First-principles data

With r2SCAN meta-GGA, we obtain for Ag2CuSn [P21/m] (+1% biaxial strain in the (001) plane) a calculated energy gap of 0.00 eV. Calculations on AsTe [P6₃/mmc, #194] (from an initial WZ structure) with DFT (PBE) yield a calculated energy gap of 0.00 eV. When ZnGeN2 (Pna21) is measured, the band gap is 3.3 eV (orthorhombic, direct). Calculations on orthorhombic ZnGeN₂ with HSE06@PBE yield a calculated energy gap of 3.26 eV. Calculations on Ni₂CoHfSi₄ [Pm, #6] with DFT (PBEsol) yield a calculated energy gap of 0.00 eV. Calculations on Pb4Sn2S4TeSe [Amm2] (+1% biaxial strain in the (001) plane) with DFT (PBE) yield a calculated energy gap of 0.83 eV. Calculations on a 2D sheet of SnSb₂Se₂Te₂ (uniaxially strained by +1.6% along a shortest lattice vector) with HSE06@PBE yield a calculated energy gap of 0.53 eV. Measurements on unstrained ZnS (8H, P63mc) find a band gap of 3.83 eV. With DFT (PBE), we obtain for 8H-ZnS (-1% isotropic strain within the (10-10) plane) a calculated energy gap of 2.06 eV. Calculations on Zn₂HgMgS₄ [P3m1, #156] (+2.4% isotropic strain within the (0001) plane) with GLLB-SC yield a calculated energy gap of 2.00 eV. In experiments on Al0.5Ga1.5O3 (alloy, monoclinic beta, C2/m), the band gap is 5.15 eV (film, XPS energy loss onset). With PBE0@PBE, we obtain for Ga3AlO6 [Cm] (at 12 GPa) a calculated energy gap of 5.75 eV. Calculations on ZnMgNF [P-6m2, #187] with DFT (PBE) yield a calculated energy gap of 0.00 eV. When TiCaO3 (Pnma) is measured, the band gap is 3.5 eV (powder). With HSE03, we obtain for TiCaO₃ [R3m, #160] a calculated energy gap of 3.53 eV. With B3PW91, we obtain for ordered InAs₀.₅P₀.₅ [P3m1, #156] (+2% isotropic strain within the (0001) plane) a calculated energy gap of 0.89 eV. Calculations on Al₂Mg₃N₄ [C2/c, #15] (+1% isotropic strain within the (100) plane) with HSE06@PBE yield a calculated energy gap of 3.81 eV. With DFT (PBE), we obtain for CsO [Immm, #71] a calculated energy gap of 1.66 eV. Calculations on SnSiO₃ [P2/c, #13] with DFT (PBE) yield a calculated energy gap of 2.42 eV. Calculations on AlGa₂N₂As [P3m1, #156] with DFT (PBE) yield a calculated energy gap of 0.00 eV.